Simulation summary

a learned potential, which relaxed it where DFT didn't gives LiTmF4 in P2_1/m a volume V from ML-potential-only geometry optimization of 10.84 Å3/atom, a MLFF formation energy at the MLFF-optimized geometry of -3.968 eV atom⁻¹ and an energy above the hull after geometry optimization with a machine-learning force field alone of 64 meV per atom. AFQMC on cohesion (with the RPA's size correction) gives CuAu-ordered copper gallium sulfide an atomisation energy per atom calculated with AFQMC of 3.88 eV atom⁻¹ and a ratio of the correlation contribution to the total cohesive energy of 45 %. DFT-PBE gives Ti2ZnB2 in P-6m2 a formation energy of -0.65 eV atom⁻¹. DFT (r2SCAN) predicts that HfTiAl in P6_3/mmc has a maximum magnetic moment on an individual atom of 0.74 Bohr magnetons, a saturation magnetization of 0.00 T, a Fermi-level spin polarization magnitude of 0.0 % and an energy change from FM to the most stable non-FM ordering of -22 meV per magnetic atom. DFT (r2SCAN) predicts that Zr5FeSn3 in P6_3/mcm has a ρ of 7.55 g cm⁻³, a formation energy with respect to competing phases of 26 meV per atom, a cohesive energy per atom of 5.31 eV atom⁻¹ and a N(E_F) of 0.59 per eV per atom. DFT (r2SCAN) predicts that Li3TaS4 in P63mc has a V/N of 22.3 Å3/atom. PBEsol+DMFT at 600 K gives Cu3FePdO8 in R3m (double counting: following, kelvin: 600) a share of the density of states projected onto magnetic ions at the poorer gap edge in dynamical mean-field theory (0 if there is no gap or a wide band sets it) of 5 %. hybrid DFT (HSE06) predicts that Sr2BiFeO6 in I4/m has a HSE06 band gap of 1.83 eV. r²SCAN+D4 gives CdGeI4 in C2/m a V/N of 36.5 Å3/atom. r²SCAN+rVV10 predicts that BaAl(BO3)F2 in P63/m has a V/N of 11.9 Å3/atom. Experiment gives it a volume of 12.12 Å³/atom (diffraction). r²SCAN+rVV10 gives Tl2TiCl6 in Fm-3m a calculated bandgap energy of 2.20 eV. r²SCAN+U predicts that UNpCl8 in I-4 has a V/N of 25.9 Å3/atom. DFT (r2SCAN) gives GdCuZnP2 in P3m1 a formation energy of -0.89 eV atom⁻¹. DFT-PBE gives BaSnS3 in Pnma a magnetization M of 0.00 μ_B/atom. r²SCAN+U predicts that MnCr2SbO8 in Imm2 has a maximum magnetic moment on an individual atom of 2.67 Bohr magnetons, a saturation magnetization of 0.00 T and an energy change from FM to the most stable non-FM ordering of -8 meV per magnetic atom. hybrid DFT (HSE06) gives NiBO3 in R-3 a calculated smallest direct gap of 1.66 eV.